| Formula | Symmetry | System | Theory | Computed band gap [eV] | observed |
|---|---|---|---|---|---|
| Cu2SiS3 | Cmc21 | -2% uniaxial deformation along [100] | B3LYP | 2.69 | unstrained Cu2SiS3 (Cc): band gap 2.56 eV (powder) |
| InAuTi | P63/mmc | - | HSE06 | 0.00 | - |